First-principles data

| compound | space group | system | method | remark | computed bandgap energy [eV] | experimental value |
|---|---|---|---|---|---|---|
| palladium nickel germanide Pd4Ni2Ge3 | Amm2, #38 | - | PBEsol | - | 0.00 | - |
| calcium cadmium phosphide CaCd2P2 | P-3m1, #164 | (11-20) surface plane, 6.5 Å film | PBE | - | 0.47 | bulk CaCd2P2 (P-3m1): band gap 1.58 eV (powder, photoluminescence) |
| (100) PbFCl-type zirconium oxysulfide surface | - | 14.4 Å film | PBE | - | 1.29 | - |
| (100) InAl2PAs2 surface | I-4m2, #119 | 6.1 Å film | PBEsol | doubtful: the gap is so narrow that the bands may be crossed or inverted | 0.11 | - |
| (10-10) ordered Mg0.5Zn0.5Se surface | P6_3mc, #186 | 3.6 Å film | AM05 | - | 2.70 | - |
| (10-10) layered hexagonal aluminum nitride surface | P6_3/mmc, #194 | 14.3 Å film | HSE06@PBE | - | 2.85 | bulk AlN (wurtzite, P63mc): band gap 6.2 eV (300 K, direct) |
| RuAl2 intermetallic | I4/mmm, #139 | (100) surface plane, 6.2 Å film | PBEsol | - | 0.00 | bulk RuAl2 (Fddd): band gap 0.3 eV (polycrystal, 95% dense, Arrhenius fit of resistivity above 500 K) |
| ZnSnAsP | Cc, #9 | - | mBJ | - | 1.13 | - |
| CaAu2Cd intermetallic | - | film with its surfaces parallel to the (110) planes, about 7 Å thick, with Ag for the outermost Ca | r2SCAN | - | 0.00 | - |
| InAlN2 | R3m | (11-20) surface, 10.0 Å film | HSE06@PBE | - | 1.82 | Al0.5In0.5N (alloy, wurtzite, P63mc): optical gap 2.56 eV (film, sputtered on sapphire, degenerate n-type 10^20-10^21 cm-3, Burstein-Moss shifted) |
| zirconium cobalt bismuth antimonide Zr2Co2BiSb | P-4m2, #115 | - | HSE06 | - | 1.42 | - |
| ScInN2 | R-3m | (10-10) surface, 3.8 Å film | HSE06 | - | 1.24 | - |
| Si3GeP4Br4 | C2, #5 | - | LDA | doubtful: it relaxed to a cell whose proportions differ from the given one's by over 8% | 0.00 | - |
| ordered W0.5Mo0.5O3 | Pm, #6 | - | LDA | - | 1.21 | - |
| (110) B1 strontium oxide surface | - | 9.0 Å film | r2SCAN | - | 2.06 | bulk SrO (Fm-3m): band gap 5.8 eV |
| HfTeH2 | P4/mmm, #123 | - | PBEsol | - | 0.00 | - |
| tetragonal strontium zirconate | - | - | mBJ | - | 4.69 | - |
| tantalum niobium carbide Ta2NbC3 | C2/m, #12 | - | LDA | - | 0.00 | - |
| α-molybdenum trioxide | - | - | LDA | - | 1.71 | band gap 2.9 eV (direct) |
| zirconium tantalum tin sulfide ZrTaSnS6 | Cm, #8 | two-dimensional crystal, 2 layers | PBE+D3(BJ) | - | 0.00 | - |
| Ca2SbCl | P3m1 | - | HSE06@PBE | - | 1.89 | - |
| NiCu2 intermetallic | Fm-3m, #225 | (111) surface plane, 6.3 Å film | PBE | - | 0.00 | - |
| tantalum rhenium silicide TaReSi4 | P-1, #2 | - | LDA | - | 0.00 | - |
| WSTe | R3m, #160 | - | rVV10 | - | 0.46 | - |